First-principles data

Compound, Space group, System, measured, Theory, Remark, Result
HfZrSi2O8, P-4m2, "substitutional N on the O site (N_O) (site 1 of 4), with 12.5% nitrogen", -, revPBE, doubtful, calculated widest gap near the Fermi level 1.306 eV
Na2Zn2O3, P2_1/c, "neutral Zn vacancy (V_Zn), 28 atoms per supercell", -, DFT (PBEsol), -, calculated widest gap near the Fermi level 1.401 eV; calculated gap between filled and empty levels 0.000 eV
SnGeSi4N8, Pm, "neutral Sn-on-Si antisite (site 3 of 4), 28-atom cell", -, HSE06@PBE, -, calculated widest gap near the Fermi level 3.925 eV; calculated gap between filled and empty levels 3.925 eV
LiNbO3-type ZnGeO3, R3c, "Bi substituting for Zn, 25% Bi", -, DFT (PBE), -, calculated widest gap near the Fermi level 1.128 eV; calculated gap between filled and empty levels 0.000 eV
monoclinic tungsten trioxide, P2_1/c, -, "band gap = 2.71 eV (monoclinic I (γ), quasi-cubic-like crystals, nearly equal {002}, {200}, {020} facets)", HSE06 hybrid DFT, -, calculated widest gap near the Fermi level 2.807 eV; calculated gap between filled and empty levels 2.807 eV
MgCdZn2O4, Pm, "substitutional Cu on the Zn site (Cu_Zn) (site 1 of 2), with 12.5% copper", -, DFT (PBE), -, calculated widest gap near the Fermi level 0.234 eV; calculated gap between filled and empty levels 0.075 eV
In2GaAlO6, P-6m2, "neutral O vacancy (V_O) (next to 1 Ga and 3 In), 30 atoms per supercell", -, DFT-LDA, -, calculated widest gap near the Fermi level 0.463 eV; calculated gap between filled and empty levels 0.233 eV
SnGe3SSe3, Pm, "neutral Se vacancy (site 3 of 3), 32-atom cell", -, PBE0, -, calculated widest gap near the Fermi level 1.444 eV; calculated gap between filled and empty levels 1.444 eV
cubic strontium fluoride, Fm-3m, -, -, HSE06 hybrid DFT, -, calculated widest gap near the Fermi level 8.995 eV; calculated gap between filled and empty levels 8.995 eV
GeSi2O6, C2, "H substituting for O (site 2 of 3), 4.17% H", -, DFT (PBE), -, calculated widest gap near the Fermi level 2.065 eV; calculated gap between filled and empty levels 0.794 eV
Li4Cl3Br, Cmmm, "substitutional Te on the Cl site (Te_Cl) (site 2 of 2), 1/12 substitution", -, HSE06@PBE, -, calculated widest gap near the Fermi level 3.749 eV; calculated gap between filled and empty levels 1.180 eV; net spin moment of the cell 1 μB; largest spin moment on one atom 0.320 μB
WMo3Se4Te4, Pm, "substitutional As on the Te site (As_Te) (site 4 of 4), with 25% arsenic", -, rev-vdW-DF2, -, calculated widest gap near the Fermi level 0.394 eV; calculated gap between filled and empty levels 0.000 eV
Ga5PAs4, Cm, -, "GaP0.2As0.8 (alloy, F-43m): band gap = 1.65 eV (300 K, direct, electroreflectance)", DFT-LDA, -, calculated widest gap near the Fermi level 0.616 eV; calculated gap between filled and empty levels 0.616 eV
Sr3P4, Cc, "substitutional S on the P site (S_P) (8-fold site), 1/16 substitution", -, r2SCAN meta-GGA, -, calculated widest gap near the Fermi level 0.202 eV; calculated gap between filled and empty levels 0.202 eV
21R-silicon carbide, -, "substitutional N on the C site (N_C) (site 4 of 7), with 14.3% nitrogen", "undoped SiC (21R, R3m): band gap = 2.85 eV (indirect, exciton energy gap (exciton binding energy not added), low temperature, optical absorption and luminescence)", PBE+D4, -, calculated widest gap near the Fermi level 1.004 eV; calculated gap between filled and empty levels 0.000 eV
scandium oxide (Sc2O3), R-3c, "substitutional N on the O site (N_O), 1/24 substitution", undoped Sc2O3 (Ia-3): band gap = 6.3 eV, r²SCANh, -, calculated widest gap near the Fermi level 2.486 eV; calculated gap between filled and empty levels 2.467 eV; net spin moment of the cell 1 μB; largest spin moment on one atom 0.674 μB
GaAl3B2N6, Cm, "neutral Al vacancy (V_Al) (site 2 of 3), 36 atoms per supercell", -, PW91, -, calculated widest gap near the Fermi level 2.137 eV; calculated gap between filled and empty levels 0.030 eV
Ba2SrTi3O9, Amm2, -, -, DFT (PBEsol), -, calculated widest gap near the Fermi level 1.983 eV; calculated gap between filled and empty levels 1.983 eV
Mg2Hg2TeSe3, R3m, "substitutional Br on the Se site (Br_Se) (site 2 of 3), 1/12 substitution", -, r2SCAN meta-GGA, -, calculated widest gap near the Fermi level 0.494 eV; calculated gap between filled and empty levels 0.000 eV
zinc selenide (ZnSe), -, -, "band gap = 2.58 eV (298 K, direct)", DFT (PBE), -, calculated widest gap near the Fermi level 1.141 eV; calculated gap between filled and empty levels 1.141 eV
corundum-type In2O3, R-3c, "neutral In vacancy, 30-atom cell", "undoped In2O3 (corundum type, R-3c): band gap = 3.0 eV (approximate)", PBE0, -, calculated widest gap near the Fermi level 1.229 eV; calculated gap between filled and empty levels 0.000 eV; net spin moment of the cell 3 μB; largest spin moment on one atom 0.567 μB
Sc4In2AlN7, R3m, "neutral In vacancy (V_In) (site 2 of 2), 42 atoms per supercell", -, HSE06 hybrid DFT, "doubtful: the moment doesn't fit the electron count, so bands are partly filled on this k-mesh", calculated widest gap near the Fermi level 1.602 eV; calculated gap between filled and empty levels 0.000 eV; net spin moment of the cell 1.5 μB; largest spin moment on one atom 0.398 μB
SnGeSi2O8, Imm2, -, -, DFT (PBEsol), -, calculated widest gap near the Fermi level 2.600 eV; calculated gap between filled and empty levels 2.600 eV
TiSiC2, P6_3mc, -, -, WC, -, calculated widest gap near the Fermi level 0.975 eV; calculated gap between filled and empty levels 0.975 eV